First-principles data

crystal  symmetry  case  functional  remark  highest Γ-point phonon frequency [1/cm]  experiment
Ba₂PbSnO₆  P4/mmm  -  MACE-MPA-0 (machine-learned potential)  without LO-TO splitting  608  -
In3Ga  Cmmm  -  PET-OMat-S (machine-learned potential)  without LO-TO splitting  126  -
Sc2InAlN4  Cm  at 5 GPa  PBE  without LO-TO splitting  649  -
HfO₂ (hafnia)  P4₂/nmc  -1% uniaxial strain along [001]  PBE  without LO-TO splitting  657  unstrained HfO2 (P21/c): highest zone-centre phonon = 773 cm⁻¹ (Raman scattering)
Ta₂I  C2/m  -  PBEsol  without LO-TO splitting  181  -
HfZrO₄ (HZO)  P4̄m2  +1.5% biaxial strain in the (001) plane, other dimensions held  LDA  without LO-TO splitting  655  -
HfGeO₄ (hafnium germanate)  R3̄m  -  CHGNet 0.3.0 (machine-learned potential)  without LO-TO splitting  639  -
ThSi (thorium monosilicide)  P6₃/mmc  -1.5% uniaxial strain along [0001]  PET-OMat-S (machine-learned potential)  without LO-TO splitting  248  -
β′-AgZn  Pm3̄m  -  PBE  without LO-TO splitting  145  -
CdZnCl₄  -  isolated sheet  optB88-vdW  without LO-TO splitting  238  -
Hg₂SSe  P4̄m2  -  Stillinger-Weber (force field)  without LO-TO splitting  338  -
Zn₄TeSe₃  P4̄3m  at 8 GPa  PBE  without LO-TO splitting  239  -
YInAl₂N₄  Pmm2  -  PET-MAD-S 1.6+D3(BJ) (machine-learned potential)  without LO-TO splitting  720  -
AlB₂N₂P  Cm  -1.5% uniaxial strain along [001], other dimensions held  PET-MAD-S 1.6+D3(BJ) (machine-learned potential)  without LO-TO splitting  1424  -
PbHgZn6S8  P3m1  -  PET-MAD-S 1.6 (machine-learned potential)  without LO-TO splitting  339  -
fluorite-type barium chloride  -  -  PBE+D3(BJ)  without LO-TO splitting  164  -
AlNbCSi  R3m  -  SevenNet-l3i5 (machine-learned potential)  doubtful: it relaxed to a cell whose proportions differ from the given one's by over 8%; without LO-TO splitting  596  -
SnS₂ (tin(IV) sulfide)  -  isolated sheet, +1.5% biaxial strain in its plane  PBEsol  without LO-TO splitting  344  -
HfAu₂  I4/mmm  -  r2SCAN  without LO-TO splitting  145  -
BaAu₂PAs  I4mm  -  SevenNet-0 (machine-learned potential)  without LO-TO splitting  259  -
Ga₈P₇Sb  Cm  -  PET-OMat-S (machine-learned potential)  without LO-TO splitting  362  -
2H-gallium antimonide  -  -  WC  without LO-TO splitting  227  GaSb (F-43m): highest zone-centre phonon = 226 cm⁻¹ (by Raman scattering, on a bulk sample)
CaMg₂As₂  P3̄m1  -  PBE  without LO-TO splitting  269  -
ZnHg₄S₅  I4̄m2  -  Stillinger-Weber (force field)  without LO-TO splitting  430  -